compound, space group, case, theory, result, measured
Mg2Co3O8, P-1, -, r2SCAN+U, largest local moment 0.90 μB; saturation magnetization 0.00 T; energy of the lowest non-ferromagnetic order relative to the ferromagnetic state -4 meV per magnetic atom, -
Sc3AlN, Pm-3m, -, "Meep, on r2SCAN", image contrast of the mask's dense lines 93.1 %; mask ΔBF between two pitches 11.0 nm, -
orthorhombic YNiGa, "Pnma, #62", -, r2SCAN+rVV10, computed band gap Eg 0.00 eV, -
Ni12Pt3Al, P4/mmm, (112) surface, r²SCAN, E_vac − EF 4.69 eV, -
rhombohedral Ba₃V₂O₈, "R3̄m, #166", (112̄0)-oriented surface, r2SCAN+rVV10, surface formation energy 0.85 J m⁻², -
orthorhombic BaY₂O₄, "Pnma, #62", -, r²SCAN, percentage of the positive CTE contribution offset by negative-Grüneisen modes at 300 K (r2SCAN) 0.00 %; direction-averaged CLTE at 300 K (full QHA with r2SCAN) 10.0 ppm/K; absolute difference between the r2SCAN mean linear thermal expansion coefficient from 300 to 1000 K and 5 × 10⁻⁶/K 5.55 ppm/K, "linear thermal expansion coefficient = 10.8 10⁻⁶/K (polycrystal, 88% dense, 300 to 1000 K, dilatometry)"
orthorhombic Sc₄Pd₂In₅, "Pbam, #55", (201)-oriented surface, r²SCAN, E_vac − EF 3.95 eV, -
cubic Fe₄B, "Pm3̄m, #221", "double counting: fixed, bands: r2scan, kelvin: 600, wavelength: 5000", "r2SCAN+DMFT at 600 K with a fixed double counting, paramagnetic, from the conductivity under 0.5 eV", DMFT plasma frequency from the optical conductivity below 0.5 eV 4.10 eV, -